First-principles data

trigonal SrHfCl2 (P-3m1, #164); PET-MAD-S 1.6 (machine-learned potential); average volume per atom: 21.4 Å³ per atom
orthorhombic silver copper sulfide (Cmcm, #63), +2.4% uniaxial strain along [100]; PET-OMAD-S (machine-learned potential); average volume per atom: 17.6 Å³ per atom; vs observed: unstrained AgCuS (Cmcm): volume 18.00 Å³/atom (diffraction)
NbMoS3Se (P3m1); PBE+D3(BJ); average volume per atom: 18.5 Å³ per atom
monoclinic WTaGeSi3 (Cm, #8); optB88-vdW; average volume per atom: 14.9 Å³ per atom
trigonal TiNb2N3 (P-3m1, #164); MACE-MPA-0 (machine-learned potential); average volume per atom: 10.4 Å³ per atom
orthorhombic ZrH4 (Cmcm, #63); DFT (LDA); average volume per atom: 9.3 Å³ per atom
tetragonal InNaO (P4/mmm, #123); DFT (LDA); average volume per atom: 15.8 Å³ per atom
orthorhombic MnFe2Pt3Ni6 (Pmm2, #25); DFT-PBEsol; average volume per atom: 12.0 Å³ per atom
trigonal In5AlP5As (P3m1, #156), +2.4% uniaxial strain along [1-100]; GFN1-xTB (tight binding); average volume per atom: 26.0 Å³ per atom
monoclinic SiGe (Cm, #8); PET-MAD-S 1.6 (machine-learned potential); average volume per atom: 21.4 Å³ per atom
rhombohedral Au3SbS3 (R3c, #161); DFT-PBEsol; average volume per atom: 21.2 Å³ per atom
Ag (Fm-3m); DFT-PBE; average volume per atom: 17.8 Å³ per atom; vs observed: volume 16.87 Å³/atom (diffraction)